[PBEsol] HfTiNi2Si4 (Pm), +1% uniaxial strain along [100]: density of electronic states g(E) within roughly 0.2 eV on either side of the Fermi level = 0.568 states/eV per atom
[LDA] In2AsBi (P-4m2): density of electronic states g(E) within roughly 0.2 eV on either side of the Fermi level = 0.410 states/eV per atom, average electron speed at the Fermi level = 9.878 10⁵ m/s
[PBE] Rb2WCl6 (Fm-3m): density ρ = 3.551 g/cc, nearest-neighbor distance averaged over all atoms = 2.659 Å, lattice parameter along the a axis = 10.20 Å, average distance from the Rb site to its 12 nearest neighbors = 3.610 Å [experimental value: a = 10 Å (K2PtCl6 type, X-ray powder diffraction)]
[PBEsol] ordered Ge1.5Si1.5N4 (P-6), -2.25% equibiaxial strain in (0001) (remark: doubtful): E(ε) − E(0) = 17.84 meV atom⁻¹
[PBEsol] Pb3 Ru4 Si1 (R3), keeping the Ru4Ge3Si lattice: density of electronic states g(E) within roughly 0.2 eV on either side of the Fermi level = 0.614 states/eV per atom
[PBEsol] Al2 As6 In5 P1 (Imm2), -1% equibiaxial strain in (001): cell volume per atom = 26 Å3/atom
[revPBE+D3(BJ)] Al1 B5 N6 (R32), +2% equibiaxial strain in (0001): calculated smallest direct gap = 3.627 eV
[PBE] Mn2 Pb1 Sb1 (P-6m2), -1% equibiaxial strain in (0001): net spin moment = 1.6 Bohr magnetons per atom
[WC] monoclinic NaNiO2: net spin moment = 0.2 Bohr magnetons per atom
[PBE] Ge4 W1 Zr1 (P2): smallest first-neighbour distance of tungsten = 2.661 Å, largest W–ligand distance in the first coordination shell = 2.935 Å
[r2SCAN] Bi1 Ca1 Cd1 F1 (P4/nmm): formation energy per atom = -1.8 eV per atom
[PBE+U] O12 Rb2 Te3 V1 (R-3m): largest atomic spin magnetic moment = 0.970 μ_B
[revPBE+D3] zinc-blende GaN (F-43m) (remark: without LO-TO splitting): top zone-centre optical mode = 576 cm-1 [experimental value: highest zone-centre phonon = 552 cm⁻¹]
[PBE] ordered Ga0.2Al0.8P (Imm2), uniaxially strained by -1% along [010] (remark: doubtful): conduction-band effective mass = 0.34 m0
[PBE+D3(BJ)] K8SeS3 (Pm-3m): cell volume per atom = 34 Å3/atom
[PBE+D3(BJ)] Pt3 Se10 Ti2 (P-3m1), +2.4% equibiaxial strain in (0001): E(ε) − E(0) = 11.37 meV atom⁻¹, direction-averaged in-plane stress σip (positive for tension) = 3.643 GPa